CaFe2PtO6 (C2/c); HSE06 hybrid DFT; theoretical E_gap 3.14 eV
SrTiO3 (Ima2); r2SCAN meta-GGA; magnetization M 0.00 μB per atom
MoS2 (C2/m); DFT (PBE); magnetization M 0.00 μB per atom
LiTiAu2Sn2 (I-42d); r2SCAN meta-GGA; mass density 9.04 g/cm³; E_compound − E_competing phases -20 meV per atom; cohesive energy 3.70 eV atom⁻¹; DOS at EF 0.62 per eV per atom
ordered AuTe0.5Se0.5 (Cm); r2SCAN+D4; formation energy from the elements -0.10 eV atom⁻¹
FrScS2 (I-42d); r2SCAN meta-GGA; formation energy from the elements -1.84 eV atom⁻¹
CdInGaS4 (R3m); HSE06+D3; theoretical E_gap 1.45 eV [measured: CdInGaS4 (phase not stated): band gap = 2.58 eV (single crystal, 20 K, indirect, optical absorption edge)]
K2TcI6 (Fm-3m); r2SCAN+rVV10; mass density 4.46 g/cm³; E_compound − E_competing phases 23 meV per atom; cohesive energy 2.79 eV atom⁻¹
Ruddlesden-Popper Sr3Fe2O6; r2SCAN+U+rVV10; magnetization M 0.00 μB per atom
KTaCl6 (P312); r2SCAN meta-GGA; formation energy from the elements -1.78 eV atom⁻¹
KAuTe (P63/mmc); r2SCAN meta-GGA; average volume per atom 31.3 Å³/atom [measured: volume = 30.36 Å³/atom (diffraction)]
Ruddlesden-Popper Sr2SnO4 (I4/mmm); HSEsol; average volume per atom 14.4 Å³/atom
Tl2InBr3 (Amm2); HSE06 hybrid DFT; theoretical E_gap 2.10 eV
Cs2MgHgF6 (P4/mmm); r2SCAN+rVV10; mass density 6.08 g/cm³; E_compound − E_competing phases 20 meV per atom; cohesive energy 3.82 eV atom⁻¹
SiTe2 (P42/nmc); HSE06 hybrid DFT; theoretical smallest valence-to-conduction band separation at the same k-point 0.90 eV
Li5Co3O8 (F222); r2SCAN+U; mass density 4.47 g/cm³; E_compound − E_competing phases 39 meV per atom
GdMnC2 (Amm2); r2SCAN meta-GGA; magnetization M 1.17 μB per atom
Mn3NbO6 (P1); r2SCAN meta-GGA; magnetization M 0.00 μB per atom
K2RuInH6 (Fm-3m); r2SCAN meta-GGA; magnetization M 0.00 μB per atom
Cs3Sn2Br7 (I4/mmm); r2SCAN+rVV10; mass density 4.09 g/cm³; E_compound − E_competing phases 9 meV per atom; cohesive energy 3.10 eV atom⁻¹
Cs2InSnBr6 (P4/mmm); r2SCAN+rVV10; theoretical E_gap 0.00 eV
Al2Se3 (Cc); HSEsol; average volume per atom 24.3 Å³/atom
LiThCu2P2 (P-3m1); r2SCAN meta-GGA; average volume per atom 16.1 Å³/atom
MnPCl7 (P63); r2SCAN+U; formation energy from the elements -1.03 eV atom⁻¹
Tl2WO4 (Fd-3m); r2SCANh; theoretical smallest valence-to-conduction band separation at the same k-point 2.71 eV; theoretical band gap including spin-orbit coupling 2.48 eV; mass density 8.11 g/cm³; E_compound − E_competing phases 40 meV per atom [measured: Tl2WO4 (hexagonal): density = 7.854 g/cm³]
NdNi2Si2 (I4/mmm); r2SCAN meta-GGA; formation energy from the elements -0.82 eV atom⁻¹
CsAgCrTe2 (Cccm); r2SCAN+rVV10; magnetization M 0.00 μB per atom
BaPb2I6 (R-3m); HSE06+D3; formation energy from the elements -1.09 eV atom⁻¹
B2 ScRu (Pm-3m); DFT (PBE); shear modulus of elasticity 53 GPa; Young's modulus 142 GPa [measured: Young's modulus = 155 GPa (B2)]
La2MgSiS6 (P21/c); DFT (PBE); formation energy from the elements -1.51 eV atom⁻¹
VO(SO4) (Cc); r2SCAN+U; average volume per atom 12.1 Å³/atom [measured: VO(SO4) (Pnma): volume = 11.72 Å³/atom (diffraction)]
Na3Nb3O6(BO3)2 (Cc); r2SCAN meta-GGA; magnetization M 0.00 μB per atom